A sheet of MoS$_{2}$ (two layers, turned 180°, S over a hollow) was studied in r2SCAN+rVV10, where its calculated smallest valence-to-conduction band gap at the same k-point equals 1.882 eV.
hexagonal InGaO$_{3}$ (P6$_{3}$/mmc, hexagonal) was studied in HSE06@PBE, where its calculated band gap equals 3.1 eV. In the lab, InGaO3 (β-Ga2O3 type, C2/m) shows a band gap of 3.3 eV (approximate).
CoNiAgCuSn$_{4}$ (P2/m, monoclinic) (1 + 1 superlattice) was studied in PET-OMat-S (machine-learned potential), where its formation enthalpy equals -0.1 eV atom⁻¹.
SiGeTeS$_{3}$ (P1, triclinic) (1 + 1 superlattice) was studied in PBE, where its average distance between Ge and its 3 nearest neighbours equals 2.278 Å.
ordered TaAs$_{0.5}$P$_{0.5}$ (Cm, monoclinic) was studied in SevenNet-0 (machine-learned potential), where its formation enthalpy equals -0.7 eV atom⁻¹.
Within rev-vdW-DF2, a sheet of WS$_{2}$ (two layers, parallel, S over a hollow) (remark: doubtful) is found to have an electron affinity (EA) of 4.1 eV.
Within MACE-MPA-0+D3(BJ) (machine-learned potential), orthorhombic SiS$_{2}$ is found to have a cell volume per atom of 24 Å3/atom. Measurements on it find a volume of 24.96 Å³/atom (diffraction).
Sb4S2TeSeI4 (Pm) (superlattice, 1/1 stacking) was studied in PET-MAD-S 1.6+D3(BJ) (machine-learned potential), where its polycrystalline shear modulus in the Voigt-Reuss-Hill approximation equals 9.98 GPa, its E$_{VRH}$ equals 25.61 GPa, its max. Γ phonon freq. (computed cell) equals 322.5 cm^-1 and its Poisson's ratio (Hill) equals 0.283.